First-principles data

sulvanite-type Cu3NbS4 (P-43m)
functional: MACE-MPA-0 (machine-learned potential)
ΔEf: -0.61 eV atom⁻¹

Al2 Ga1 O6 Sc1 (R3), -1% biaxial strain in the (0001) plane
functional: PET-MAD-S 1.6 (machine-learned potential)
cell volume per atom: 9.3 Å^3/atom

Mo1 S2, freestanding sheet, +1.2% biaxial strain in its plane
functional: HSE06@PBE
calculated minimum vertical band gap: 2.021 eV

Al1 Cu1 Ni2 (P3m1)
functional: PET-OMat-S (machine-learned potential)
elastic tensor component C11: 284.3 GPa
elastic tensor component C12: 128.1 GPa
elastic tensor component C13: 84.19 GPa
elastic tensor component C33: 324.0 GPa
elastic tensor component C44: 35.02 GPa

Ba1 O6 Sr1 Zr2 (Amm2), started as Amm2
functional: MACE-MPA-0 (machine-learned potential)
cell volume per atom: 15.1 Å^3/atom

Ge1 Sb1 (P4/mmm)
functional: DFT-LDA
remark: doubtful
total energy with respect to the NaCl-type structure: 102.5 meV atom⁻¹

H3 Mn1 Na1 (Pm-3m), -0.75% biaxial strain in the (111) plane
functional: HSE06 hybrid DFT
remark: not the ground state; doubtful: it includes the strain energy of another functional's geometry
energy difference ΔE with respect to the unstrained lattice: 3.667 meV atom⁻¹

Ge2 Sb1 Sc1 Te5 (P3m1), +0.5% biaxial strain in the (0001) plane
functional: DFT (PBE)
calculated band gap Eg: 0.40 eV

Al1 Ga5 N6 (P3m1), +0.8% biaxial strain in the (0001) plane
functional: GFN1-xTB (tight binding)
cell volume per atom: 13.0 Å^3/atom

Ba1 O6 Sr1 Ti2 (Fm-3m)
functional: DFT (PBEsol)
cell volume per atom: 12.3 Å^3/atom

Bi1 Fe2 O6 Ti1 (R3), at 12 GPa
functional: revPBE
calculated band gap Eg: 0.00 eV

Cd1 S2 Zn1 (Pmn21)
functional: DFT (PBE)
calculated minimum vertical band gap: 1.394 eV

1T-SnSe2 (P-3m1)
functional: PBE+D3(BJ)
elastic tensor component C33: 31.36 GPa
elastic tensor component C44: 10.93 GPa
νH: 0.261

C1 N1 Ti2 (P4/mmm), +2% biaxial strain in the (001) plane
functional: DFT (PBEsol)
density of states at the Fermi energy: 0.331 states/eV per atom
average band velocity magnitude at EF: 5.865 10⁵ m/s
energy difference ΔE with respect to the unstrained lattice: 15.14 meV atom⁻¹
mean in-plane stress (negative in compression): 12.06 GPa

Cu1 O2 (Fd-3m)
functional: SevenNet-l3i5 (machine-learned potential)
cell volume per atom: 11.6 Å^3/atom
experiment: Cu1 O2 (Fmmm): volume = 18.93 Å³/atom (diffraction)

Ga1 In3 S2 Se2 (P3m1)
functional: MACE-MPA-0+D3(BJ) (machine-learned potential)
elastic tensor component C44: 11.57 GPa
νH: 0.262

Mn2SeSO8 (Amm2), spins ferromagnetic
functional: r2SCAN meta-GGA
net magnetic moment μ: 0.83 μ_B/atom

cubic CsSnCl3 (Pm-3m)
functional: PET-OMat-S (machine-learned potential)
cell volume per atom: 35.8 Å^3/atom
experiment: volume = 33.35 Å³/atom (diffraction)

In1 Sn5 (F222)
functional: DFT-LDA
remark: doubtful: it includes the strain energy of another functional's geometry
ΔEf: 0.01 eV atom⁻¹

Al2 As1 P1 (P-4m2)
functional: DFT (PBEsol)
cell volume per atom: 21.7 Å^3/atom

Al2 As1 Ga2 P3 (Amm2)
functional: DFT-LDA
cell volume per atom: 20.4 Å^3/atom

Au3 Cs1 O2 (P-3m1), -2.25% biaxial strain in the (10-10) plane
functional: DFT (PBE)
calculated band gap Eg: 1.79 eV

TaVO5 (I4mm)
functional: DFT (PBEsol)
density: 4.357 g/cm^3
mean NN distance: 1.799 Å
unit-cell parameter a: 5.094 Å
length of lattice vector c: 9.163 Å
average V-site bond length (5 nearest neighbors): 1.791 Å

Ni1 Sb2 (Pnnm), -1.5% biaxial strain in the (010) plane
functional: DFT (PBE)
unit-cell parameter a: 5.143 Å
lattice constant b: 6.424 Å
length of lattice vector c: 3.837 Å
density: 7.917 g/cm^3
mean NN distance: 2.553 Å
shortest Ni–neighbor distance in the first coordination shell: 2.553 Å
experiment: Ni1 Sb2 (Pnnm): a = 5.17, b = 6.31, c = 3.83 Å (on the paper's own axes); unstrained Ni1 Sb2 (marcasite, Pnnm): density = 8.01 g/cm³ (298 K)

Ga1 In2 N4 Y1 (Pm), +2% uniaxial strain along [001], other dimensions held
functional: DFT-LDA
CBM effective mass: 0.11 m_0

monoclinic HfO2 (P21/c)
functional: r2SCAN meta-GGA
calculated minimum vertical band gap: 4.576 eV
experiment: smallest direct gap = 5.61 eV (monoclinic, powder, 300 K, diffuse reflectance)

Al1 As1 Ga1 In2 P3 (Amm2)
functional: LAK
cell volume per atom: 24.4 Å^3/atom

S1 Se3 Zn4 (Cc)
functional: r2SCAN meta-GGA
relative energy vs. the Cm ordering with 42% heteroatomic pairs: -0.018 meV atom⁻¹

Pd1 Pt3 S3 Te1 (Pm)
functional: MACE-MPA-0 (machine-learned potential)
remark: without LO-TO splitting
top zone-centre optical mode: 353 1/cm

Sb1 Sc1 Te3, freestanding sheet
functional: r2SCAN meta-GGA
remark: doubtful
ionisation energy: 4.70 eV

Cd1 Pb1 Sn1 Te4 (R3m)
functional: DFT (PBE)
remark: doubtful: it includes the strain energy of another functional's geometry
ΔEf: -0.22 eV atom⁻¹

trigonal Mg3As2
functional: WC
ΔEf: -0.62 eV atom⁻¹
experiment: Mg3As2 (phase not stated): formation enthalpy = -440 kJ/mol (298 K, Knudsen effusion mass spectrometry)